Formula & Symmetry & System & Theory & Remark & Theoretical band-gap energy [eV] & experiment \\
\hline
4H-ZnSe & P6_3mc, No. 186 & +2.4% biaxial strain in the (0001) plane & WC & - & 1.01 & unstrained ZnSe (F-43m): band gap = 2.58 eV (298 K, direct) \\
3R-WS2 & R3m, No. 160 & - & DFT-LDA & - & 0.85 & optical gap = 2.07 eV (3R) \\
half-Heusler IrMnSb & F-43m & +2.25% biaxial strain in the (111) plane & rSCAN & - & 0.00 & - \\
WZrHfC & P-6m2, No. 187 & on the lattice of HfTiWC & r²SCAN & - & 0.00 & - \\
GaAl7N4P4 & Pm, No. 6 & +1.5% shear strain between [010] and [001] & HSE & doubtful: the step to a band edge, which was taken from another method's bands, may not hold here & 0.36 & - \\
Ba6AgIn & P-6m2 & - & r²SCAN+SOC & - & 0.00 & - \\
InAs & Pa-3, No. 205 & - & B3LYP & doubtful: the run may have ended in a false, metastable or unconverged electronic or spin state & 0.52 & InAs (cubic, F-43m): band gap = 0.35 eV (293 K) \\
Ga5InP3As3 & Pm, No. 6 & +2% uniaxial strain along [001] & PBE0@PBE & - & 2.03 & - \\
Li2TaNbO6 & R3 & +1.5% biaxial strain in the (11-20) plane, other dimensions held & HSE06@PBE & - & 5.37 & - \\
ordered GaSe0.5S0.5 & - & two-dimensional crystal, -0.5% biaxial strain in its plane & GGA-PBE & - & 2.14 & - \\
GaMnPt2 & Fm-3m, No. 225 & on the lattice of Co2MnGa & WC & - & 0.00 & - \\
Al4TeSe2S & P3, No. 143 & - & HSE06@PBE & - & 1.79 & - \\
Al3LuLa2O9 & Cmmm, No. 65 & - & LAK & - & 3.99 & - \\
GeC5 & P3m1, No. 156 & -1.2% biaxial strain in the (0001) plane & DFT-LDA & - & 0.82 & - \\
Ti2SrBaO6 & P4/mmm, No. 123 & - & r²SCAN & - & 2.18 & Ba0.5Sr0.5TiO3 (alloy, Pm-3m): optical gap = 3.96 eV (film) \\
hexagonal diamond Si & P63/mmc & - & HSE & - & 0.97 & band gap = 1.2 eV (4-layer polytype, optical transmission) \\
BN & - & sheet & HSE06@PBE & - & 5.65 & - \\
Al5GaAs6 & Cm, No. 8 & - & HSE06@PBE & - & 1.77 & - \\
NiY & Pm-3m, No. 221 & - & GGA-PBEsol & - & 0.00 & - \\
SnCs2BrClI4 & I4mm, No. 107 & +3% biaxial strain in the (001) plane, other dimensions held & HSE03 & - & 1.36 & - \\
W3MoS2Se6 & - & two-dimensional crystal, +1% biaxial strain in its plane & r²SCAN+rVV10 & - & 1.57 & - \\
GaAlO3 & R3 & +1.5% biaxial strain in the (0001) plane & HSE06@PBE & - & 4.98 & GaAlO3 (alloy, R-3c): band gap = 6.45 eV (film, XPS energy-loss onset) \\
3C-SiC & F-43m & - & WC & - & 1.28 & band gap = 2.39 eV (3C, 298 K) \\
Hg6SeTe5 & Cmmm & - & HSE & - & 0.00 & - \\
BiGd & Fm-3m, No. 225 & -1.6% biaxial strain in the (111) plane & GGA-PBEsol & - & 0.00 & - \\
ordered Zr0.25Ti0.75O2 & C222, No. 21 & +2.4% biaxial strain in the (100) plane, other dimensions held & GFN1-xTB (tight binding) & - & 1.72 & - \\
ZB InP & - & - & GW (G0W0@PBE) & - & 1.02 & band gap = 1.34 eV (zincblende, 300 K, direct) \\
Ag5LaBa2S6 & C2/m, No. 12 & +2.4% biaxial strain in the (001) plane & HSE06@PBE & - & 2.50 & - \\
wurtzite MgTe & P63mc & -4.5% biaxial strain in the (0001) plane & GW (G0W0@PBE) & - & 3.54 & unstrained MgTe (β, wurtzite, P63mc): band gap = 3.49 eV (direct) \\
K3ClBr2 & P-6m2 & - & HSE06@PBE & - & 5.59 & - \\
GaAl2Sb3 & Cm & - & GGA-PBEsol & - & 0.59 & - \\
CdI2-type HfSe2 & - & -3% biaxial strain in the (0001) plane, other dimensions held & PBE0 & doubtful: the step to a band edge, which was taken from another method's bands, may not hold here & 1.06 & unstrained HfSe2 (P-3m1): band gap = 1.1 eV \\